Simulation summary

Fe<sub>7</sub>Ni<sub>2</sub> [No. 162] | DFT (r2SCAN) | density: 7.971 g cm⁻³ | average nearest-neighbor distance: 2.491 Å | unit-cell edge length a: 4.506 Å | unit cell dimension c: 6.023 Å | average of the 12 shortest interatomic distances from the Fe site: 2.557 Å
Cu<sub>2</sub>O<sub>6</sub>SnZn<sub>3</sub> [No. 157] | DFT (r2SCAN) | calculated band gap: 0.00 eV
LiHg2GaSe4 [I-4] | PET-OMat-S+D3(BJ) (machine-learned potential) | lowest optical-branch frequency at the BZ center (negative for an imaginary mode): 24.97 1/cm
GePb<sub>4</sub>Sn [No. 156] | PET-OMAD-S (machine-learned potential) | volume per atom: 36.9 Å³ per atom
GaTi<sub>5</sub> [No. 65] | MACE-MPA-0 (machine-learned potential) | bulk modulus: 113 GPa
C<sub>10</sub>H<sub>10</sub>Cl<sub>2</sub>HgN<sub>6</sub>O<sub>2</sub> [No. 2] | HSE06+D3(BJ) | volume per atom: 11.2 Å³ per atom; vs measured: volume 11.54 Å³/atom (298 K, diffraction)
Al<sub>2</sub>Co [No. 139] | MS-B86bl | volume per atom: 12.8 Å³ per atom
Cs3ScF6 [Fm-3m] | hybrid DFT (HSE06) | volume per atom: 22.8 Å³ per atom
Cu<sub>3</sub>In<sub>2</sub> [No. 166] | PET-OMat-S (machine-learned potential) | bulk modulus: 73 GPa
Mo<sub>2</sub>S<sub>10</sub>Sn<sub>2</sub>V [No. 164] | DFT (LDA) | net magnetization: 0.07 μB per atom
Al<sub>3</sub>CoCu<sub>2</sub>Sc<sub>3</sub> [No. 189] | vdW-DF (remark: doubtful: it includes the strain energy of another functional's geometry) | formation energy: -0.48 eV/atom
Sc<sub>3</sub>Zn [No. 221] | DFT (r2SCAN) | bulk modulus: 62 GPa
Sc<sub>3</sub>Se<sub>2</sub>Si [No. 12], chemically ordered, C2/m | MACE-MPA-0 (machine-learned potential) | bulk modulus: 69 GPa
FeHgO [C2/m], spins ferromagnetic | DFT (PBEsol) | volume per atom: 15.9 Å³ per atom
Ga<sub>4</sub>InIrLa [No. 123] | SG4 (remark: doubtful: it includes the strain energy of another functional's geometry) | formation energy: -0.56 eV/atom
ZrNi2Si3 [I4/mmm] | optPBE-vdW | density of states N(E) averaged over approximately E<sub>F</sub> ± 0.4 eV: 0.396 states/eV per atom
Cs<sub>2</sub>La<sub>2</sub>Se<sub>3</sub>Te [No. 156], +3% biaxial strain parallel to (11-20), zero out-of-plane strain | hybrid DFT (HSE06) | average nearest-neighbor distance: 3.270 Å | shortest Te nearest-neighbour distance: 3.246 Å | first-shell Te bond distance (max.): 3.269 Å
La<sub>3</sub>NbO<sub>7</sub> [No. 62], (100) in-plane biaxial strain of -1.2% | DFT (r2SCAN) | lowest optical-branch frequency at the BZ center (negative for an imaginary mode): 23.69 1/cm | mean high-frequency relative permittivity: 4.607 | directionally averaged long-wavelength refractive index: 2.146
Al<sub>2</sub>As<sub>5</sub>BGa<sub>2</sub> [No. 1], ordering with P1 symmetry, 53% of pairs unlike | hybrid DFT (HSE06) | volume per atom: 20.8 Å³ per atom
WO<sub>2</sub> (tungsten(IV) oxide) [No. 141] | WC | density of states N(E) averaged over approximately E<sub>F</sub> ± 0.2 eV: 0.280 states/eV per atom | relative energy (rutile phase = 0): 109.9 meV/atom
Fe<sub>3</sub>Al (triiron aluminide) [No. 225], [110] axis strained uniaxially by +0.75% | DFT (LDA) | volume per atom: 10.9 Å³ per atom
Cs<sub>2</sub>H<sub>6</sub>Si [No. 225], [001] axis strained uniaxially by +1% | DFT (PBEsol) | electron effective mass: 0.42 mₑ
Sb3Ga3N5As [P3m1], at 2 GPa | r²SCAN+D3(BJ) | volume strain ε<sub>V</sub>: -4.632 %
BaIrO<sub>6</sub>Pb [No. 149] | SevenNet-l3i5 (machine-learned potential) | arithmetic mean of the Voigt and Reuss shear moduli: 28.42 GPa | Young's modulus E in the Hill approximation: 74.91 GPa | c<sub>11</sub>: 134.5 GPa | c<sub>12</sub>: 75.05 GPa | c<sub>13</sub>: 43.16 GPa | c<sub>33</sub>: 72.81 GPa
Ca<sub>2</sub>CdCo<sub>3</sub> [No. 166] | DFT (PBEsol) (remark: doubtful) | magnetocrystalline anisotropy per atom (positive favours an easy axis over an easy plane): 0.052 meV/atom | magnetocrystalline anisotropy energy per unit volume (positive values favor an easy axis): 0.489 MJ/m³
Kr (krypton) [No. 225] | DD-r²SCANH | calculated band gap: 12.18 eV; vs measured: Kr (solid): band gap 11.6 eV (between occupied and unoccupied single-particle bands)
double perovskite Ba<sub>2</sub>CdO<sub>6</sub>W | SevenNet-l3i5 (machine-learned potential) | arithmetic mean of the Voigt and Reuss shear moduli: 47.97 GPa | Young's modulus E in the Hill approximation: 126.6 GPa | c<sub>11</sub>: 186.4 GPa | c<sub>12</sub>: 81.87 GPa | c<sub>44</sub>: 45.30 GPa | Hill-averaged Poisson ratio: 0.319
STaTe [No. 216] | PET-OMat-S (machine-learned potential) (remark: doubtful: the cell is unstable against strain in DFT) | aggregate compressional wave velocity V<sub>P</sub>: 3.159 km/s | transverse acoustic velocity v<sub>T</sub> in polycrystalline form: 1.367 km/s | θ<sub>D</sub> from the mean sound velocity: 157.6 K
FeNi<sub>6</sub>Pd [No. 187] | EAM (force field) | arithmetic mean of the Voigt and Reuss shear moduli: 59.47 GPa | Young's modulus E in the Hill approximation: 157.6 GPa | c<sub>11</sub>: 258.6 GPa | c<sub>12</sub>: 136.2 GPa | c<sub>13</sub>: 79.29 GPa | c<sub>33</sub>: 251.9 GPa
GaPd<sub>5</sub> [No. 59] | BLYP (remark: doubtful: it includes the strain energy of another functional's geometry) | formation energy: -0.21 eV/atom
In<sub>4</sub>S<sub>4</sub>SeTe [No. 12] | DFT (LDA) | volume per atom: 22.3 Å³ per atom
ClI<sub>5</sub>Mn<sub>2</sub> [No. 38] | hybrid DFT (HSE06) | net magnetization: 1.00 μB per atom